Dy2OS2 (P21/c): calculated and measured properties

Volume
- lab: 19.29 Å³/atom (diffraction)
- calculated, r2SCAN: 19.18 Å³/atom